DFT results

Cu1 P1 Pd1 (F-43m, cubic) | MACE-MPA-0 (machine-learned potential) | lowest ω_opt(Γ) (< 0 if imaginary) 120.5 cm-1
GaB2N2P (I-4m2), -1.2% biaxial strain in the (001) plane | HSE06@PBE | calculated E_g 1.81 eV
Ag2 Ca1 Sn3 (P6/mmm, hexagonal), on the lattice of BaAg2Sn3 | HSE06 | electronic DOS in a window of about ±0.2 eV centered on the Fermi energy 0.277 states/eV per atom
Au1 Cd1 Ni2 (P4/mmm, tetragonal) | rSCAN (remark: doubtful: the average over energy may be far from the value at the Fermi level itself, and can even change the other way) | electronic DOS in a window of about ±0.2 eV centered on the Fermi energy 0.776 states/eV per atom
Pd1 Ta1 (P4/nmm, tetragonal), +0.8% uniaxial strain along [100] | SCAN | calculated E_g 0.00 eV
BeHg2Te3 (Cmc21) | r2SCAN+D3(BJ)-ATM | formation energy per atom -0.25 eV/atom
Ba1 O3 Sb1 (C2/m, monoclinic) | r2SCAN | lowest ω_opt(Γ) (< 0 if imaginary) 18.77 cm-1
In2 S3 (C2/c, monoclinic) | PBEsol | cell volume per atom 22.7 Å³ per atom [measured: In2 S3 (R-3c): volume = 21.83 Å³/atom (diffraction)]
K2 Li2 Te4 Zr1 (C222, orthorhombic) | r2SCAN+D3(BJ)-ATM (remark: without LO-TO splitting) | highest-frequency Γ mode without LO–TO splitting 390 cm-1
Ni1 Pd2 Sn1 (Fm-3m, cubic) | SevenNet-0 (machine-learned potential) | formation energy per atom -0.33 eV/atom
Fe5S4 (I4/m) | LDA (remark: doubtful: it includes the strain energy of another functional's geometry) | formation energy per atom -0.28 eV/atom
Ba2BiI (R-3m) | r2SCAN | elastic stiffness constant C33 26.55 GPa | elastic stiffness constant C44 14.03 GPa | Poisson's ratio (Hill) 0.256 | longitudinal wave velocity of the polycrystalline aggregate 2.620 km/s | polycrystalline transverse sound velocity 1.500 km/s | θ_D from elastic constants 137.2 K
Ba3 Nb2 O9 Sr1 (P-3m1, trigonal), +3% uniaxial strain along [11-20], other dimensions held | r2SCAN | calculated E_g 3.35 eV
B2 Bi1 Fe1 O6 (R-3, rhombohedral) | PBEsol (remark: not the ground state) | orientationally averaged effective hole mass (harmonic average) 1.165 m0 | Voigt–Reuss–Hill shear modulus 61.75 GPa | Young's modulus (Voigt–Reuss–Hill average) 163.2 GPa | elastic stiffness constant C11 298.1 GPa | elastic stiffness constant C12 125.8 GPa | elastic stiffness constant C13 108.3 GPa
Ag1 Pd2 Sn2 (P-3m1, trigonal) | PBEsol | c-axis resistivity–mean free path product 16.51 10⁻¹⁶ Ω m²
Ag2 Al3 Li1 Te6 (P31m, trigonal) | vdW-DF3-opt1 | cell volume per atom 26.6 Å³ per atom
InAl2P2As (I-4m2) | evGW@r2SCAN | calculated E_g 2.22 eV
C2 Cu1 N3 (Cmcm, orthorhombic) | HSE06+D3 | a-axis lattice constant 3.573 Å | b-axis lattice constant 6.217 Å | cell parameter along the c axis 15.64 Å | mass density 2.477 g/cc | ⟨d_NN⟩ 1.290 Å | shortest center-to-vertex distance in the N coordination polyhedron 1.163 Å [measured: a = 3.563, b = 6.111, c = 15.259 Å (293 K, powder X-ray diffraction, on the paper's own axes)]
Ru5 Si4 Ta1 (P4/mmm, tetragonal), at 2 GPa | r2SCAN | electronic DOS in a window of about ±0.2 eV centered on the Fermi energy 0.341 states/eV per atom
Cl1 Cu2 H1 O1 (P4mm, tetragonal) | r2SCAN+D3(BJ) (remark: doubtful) | lowest ω_opt(Γ) (< 0 if imaginary) -42.56 cm-1
Cd1 Mg1 O3 Zn1 (P-3m1, trigonal), -2% uniaxial strain along [0001] | r2SCAN | cell volume per atom 10.6 Å³ per atom
Ga2 Se1 Te2 (I41md, tetragonal) | PBEsol | electron effective mass m* 0.38 m0
Mo2 Nb1 Se8 V1 (Pmm2, orthorhombic) | PBEsol | electronic DOS in a window of about ±0.4 eV centered on the Fermi energy 0.570 states/eV per atom | largest atomic spin magnetic moment 0.000 Bohr magnetons
Pb2 S1 Se1 Te2 Zn2 (Pm, monoclinic) | HSE06 | electron effective mass m* 0.27 m0